Computed values

Sr2RuTaO6 (space group P4/mmm)
functional: PBEsol
lattice parameter a: 3.976 Å
lattice parameter c: 7.895 Å
density: 7.362 g/cc
mean NN distance: 2.106 Å
distance from strontium to the closest atom in its first coordination shell: 2.652 Å
longest Sr–neighbour distance in the first coordination sphere: 2.960 Å

magnesium titanium oxide (MgTiO3) (space group C2/m, No. 12), +3% biaxial strain parallel to (001), zero out-of-plane strain
functional: rigid-ion Morse (force field)
E(ε) − E(0): 18.50 meV atom⁻¹
direction-averaged in-plane stress σ_ip (positive for tension): 8.194 GPa

simple cubic Sn
functional: PBEsol+D3(BJ)
remark: doubtful
density of states within about 0.2 eV of the Fermi energy: 0.541 states/eV per atom

SrNaIn2 intermetallic (space group Fm-3m, No. 225)
functional: WC
density of states within about 0.2 eV of the Fermi energy: 0.528 states/eV per atom
⟨v_F⟩: 8.028 10⁵ m/s

ordered Ge0.5Si0.5O2 (space group Cmmm, No. 65), +0.75% [100] uniaxial strain
functional: rigid-ion Morse (force field)
cell volume per atom: 8.9 A^3/atom

WSeS (space group Cm, No. 8), -1% (001) biaxial strain
functional: HSE06@PBE
theoretical bandgap energy: 1.39 eV
experiment: WSeS (P3m1): optical gap 1.89 eV (film, 1 layer, 4 K, reflectance contrast and photoluminescence)

InGa2ScN4 (space group P-42m), -1% uniaxial strain along [100]
functional: MACE-MPA-0 (machine-learned potential)
E(ε) − E(0): 0.354 meV atom⁻¹
axial stress under uniaxial loading (tensile positive): -0.839 GPa

hexagonal ZnSe, -0.75% (0001) biaxial strain
functional: MS2
hole effective mass m_h* harmonically averaged over directions: 0.315 m0
E(ε) − E(0): 1.201 meV atom⁻¹
direction-averaged in-plane stress σ_ip (positive for tension): -1.013 GPa
experiment: unstrained ZnSe (zincblende, F-43m): hole mass 0.6 m_e (300 K)

NbZrGe2O8 (space group I-4m2)
functional: PBE
density of states within about 0.4 eV of the Fermi energy: 0.299 states/eV per atom

double perovskite Ba2ZnReO6
functional: PBEsol
cell volume per atom: 13.2 A^3/atom

Fe14CoNi intermetallic (space group Cmmm, No. 65), -1% (001) biaxial strain
functional: PBEsol
remark: doubtful
E(ε) − E(0): 3.075 meV atom⁻¹

PbMgSSe (space group P4/mmm, No. 123)
functional: PBEsol
remark: without LO-TO splitting
highest phonon wavenumber at q = 0 (without LO–TO splitting): 192 cm-1

ordered Ga1.5In0.5O3 (space group Cm, No. 8), external pressure of 5 GPa
functional: PBE
cell volume per atom: 11.5 A^3/atom

SiC (space group P-3m1)
functional: PBE
density: 3.047 g/cc
mean NN distance: 1.770 Å
lattice parameter a: 2.786 Å
lattice parameter c: 19.50 Å
avg. NN distance at the C site (4 neighbors): 1.735 Å
experiment: SiC (4H, P63mc): density 3.21 g/cm³

K2NiF4-type Sr2CrO4, external pressure of 6 GPa
functional: PBEsol
theoretical bandgap energy: 0.00 eV
experiment: Sr2CrO4 (I4/mmm): band gap 0.3 eV (film, in-plane optical conductivity)

Hg2ZnS2Se (space group Imm2, No. 44)
functional: Stillinger-Weber (force field)
minimum optical phonon frequency ω_min at the Γ point (imaginary modes negative): 68.25 cm-1

HgGa2 intermetallic (space group I4/mcm, No. 140), same cell size and shape as AuGa2
functional: PBE
density of states within about 0.2 eV of the Fermi energy: 0.364 states/eV per atom

calcium indium silicide (CaIn2Si2) (space group P4mm, No. 99), +2% (001) biaxial strain
functional: r2SCAN
cell volume per atom: 28.6 A^3/atom

H3AlO3 (space group P212121), +2% biaxial strain in the (001) plane, other dimensions held
functional: LDA
theoretical bandgap energy: 5.35 eV

InAl2Bi3 intermetallic (space group I-4m2, No. 119)
functional: PBEsol
formation energy per atom: 0.10 eV atom⁻¹

barium iron vanadium oxide (BaFeV3O10) (space group P-1, No. 2)
functional: PBE+U
cell volume per atom: 14.2 A^3/atom

indium gallium aluminum arsenide (InGaAlAs3) (space group P3m1, No. 156)
functional: r²SCAN+D3(BJ)
theoretical bandgap energy: 0.69 eV

Pd (space group Fm-3m)
functional: r2SCAN
cell volume per atom: 15.1 A^3/atom
experiment: volume 14.75 Å³/atom (diffraction)

ordered CaZr0.5Ti0.5O3 (space group P4mm, No. 99)
functional: SevenNet-0 (machine-learned potential)
remark: without LO-TO splitting
highest phonon wavenumber at q = 0 (without LO–TO splitting): 783 cm-1